Calculated properties

We ran r²SCAN on orthorhombic Cd1 Mg1 O4 Zn2 in No. 38 (+0.8% uniaxial strain along [010]) and found that its electron band mass is 0.23 m_0.
We ran PBEsol on BiSb in R3m (+1.5% uniaxial strain along [0001]) and found that its E$_{strained}$ − E$_{unstrained}$ is 0.767 meV atom⁻¹ and its σ (uniaxial, tension positive) is 0.456 GPa.
When Ba2Sn2Se3S in I4/mmm (at 1 GPa) is calculated with HSE06, the theoretical direct gap E$_{g}$,dir is 0.664 eV.
When monoclinic ordered Zr$_{0.5}$Ti$_{0.5}$Si in No. 11 is calculated with PBE, the formation enthalpy is -0.83 eV/atom.
Measurements on LuCu2In (Fm-3m) at ambient pressure find a volume of 17.24 Å³/atom (diffraction). When Heusler LuCu$_{2}$In in No. 225 (at 5 GPa) is calculated with PBE, the mean atomic volume is 16.9 Å3/atom.
When orthorhombic Ge3 Ni1 Pd5 in No. 38 (+3.6% uniaxial strain along [010]) is calculated with PBE, the density of states N(E) averaged over approximately E$_{F}$ ± 0.2 eV is 0.242 states/eV per atom.
We ran PBE on a free-standing 2D crystal of Ga4 S1 Se1 Te2 (+2% uniaxial strain along a shortest lattice vector, other dimensions held) (remark: doubtful) and found that its conduction band minimum below the vacuum level is 4.14 eV.
When monoclinic Co2 Li1 O4 in No. 10 (+1.5% uniaxial strain along [010]) is calculated with PBE, the mean atomic volume is 9.6 Å3/atom.